We ran r²SCAN on Sr2SH2 in I4/mmm (on the lattice of Ba2SH2) (remark: without LO-TO splitting) and found that its highest optical phonon frequency at Γ is 864 cm-1.
When AgCa8Cd3 in P422, #89 is calculated with PBEsol (remark: without LO-TO splitting), the highest optical phonon frequency at Γ is 164 cm-1.
When MgCd2HgSe4 in I-42m is calculated with HSE06 (remark: without LO-TO splitting), the highest optical phonon frequency at Γ is 278 cm-1.
We ran r²SCAN on SeV in P-6m2, #187 (remark: without LO-TO splitting) and found that its highest optical phonon frequency at Γ is 303 cm-1.
We ran r²SCAN on GeSn9 in R3m, #160 ((0001)-plane biaxial strain: +1.5%) (remark: without LO-TO splitting) and found that its highest optical phonon frequency at Γ is 212 cm-1.
We ran r²SCAN on AlGa3La2Zn4 in C222, #21 (remark: without LO-TO splitting) and found that its highest optical phonon frequency at Γ is 263 cm-1.
We ran PBEsol on CsF4O2OsRb in Cm, #8 (remark: without LO-TO splitting) and found that its highest optical phonon frequency at Γ is 930 cm-1.
When K2Mg2PSb in P4mm, #99 is calculated with PET-OMat-S (machine-learned potential) (remark: without LO-TO splitting), the highest optical phonon frequency at Γ is 298 cm-1.
In the lab, unstrained S2Ta (2H, P63/mmc) shows a highest zone-centre phonon of 404 cm⁻¹ (single crystal, 300 K, Raman spectroscopy). When S2Ta in R-3m, #166 (sheared by +2.25% between the [11-20] and [1-100] axes) is calculated with HSE06+D3(BJ) (remark: without LO-TO splitting), the highest optical phonon frequency at Γ is 404 cm-1.
We ran HSE06 on CrMo4Nb3 in P4/mmm, #123 (remark: without LO-TO splitting) and found that its highest optical phonon frequency at Γ is 330 cm-1.
We ran PET-MAD-S 1.6 (machine-learned potential) on Cu2Sr in Fd-3m, #227 (remark: without LO-TO splitting) and found that its highest optical phonon frequency at Γ is 144 cm-1.
When MnPt8 in I4/mmm, #139 (sheared by +2.25% between the [100] and [001] axes) is calculated with r²SCAN (remark: without LO-TO splitting), the highest optical phonon frequency at Γ is 218 cm-1.
When Nb3Ni2Ta in Amm2, #38 (-2.4% (100) biaxial strain, out-of-plane dimension fixed) is calculated with PBEsol (remark: without LO-TO splitting), the highest optical phonon frequency at Γ is 279 cm-1.
When GeLiRuTa in F-43m, #216 is calculated with PBEsol (remark: without LO-TO splitting), the highest optical phonon frequency at Γ is 443 cm-1.
When Mn2Ru4Al3In3 in I4/mmm (on the lattice of Mn2Fe4Al3In3) is calculated with PBEsol (remark: doubtful: it relaxed to a cell whose proportions differ from the given one's by over 8%; without LO-TO splitting), the highest optical phonon frequency at Γ is 332 cm-1.
We ran PBEsol on Al2As2InP in P3m1, #156 (uniaxial strain ε = -1% along [0001]) (remark: without LO-TO splitting) and found that its highest optical phonon frequency at Γ is 419 cm-1.
When SnTe in Pnma, #62 is calculated with r²SCAN+rVV10 (remark: without LO-TO splitting), the highest optical phonon frequency at Γ is 149 cm-1.
When BeZn4Se2Te3 in Cm is calculated with PBEsol (remark: without LO-TO splitting), the highest optical phonon frequency at Γ is 481 cm-1.
We ran PET-MAD-S 1.6 (machine-learned potential) on SrMgZnGa2 in I-4m2 (remark: without LO-TO splitting) and found that its highest optical phonon frequency at Γ is 245 cm-1.
We ran HSE06 on half-Heusler MgPtSb ((110)-plane biaxial strain: +0.5%) (remark: without LO-TO splitting) and found that its highest optical phonon frequency at Γ is 240 cm-1.
We ran r²SCAN on AgCuZr2 in P4mm, #99 (remark: without LO-TO splitting) and found that its highest optical phonon frequency at Γ is 218 cm-1.
We ran r²SCAN on NbY4Zn6Zr in C2/m, #12 (remark: without LO-TO splitting) and found that its highest optical phonon frequency at Γ is 195 cm-1.
We ran r²SCAN on NiSn in P213, #198 (remark: without LO-TO splitting) and found that its highest optical phonon frequency at Γ is 192 cm-1.
We ran rVV10 on HfPtSe6Ti in P312, #149 (remark: without LO-TO splitting) and found that its highest optical phonon frequency at Γ is 227 cm-1.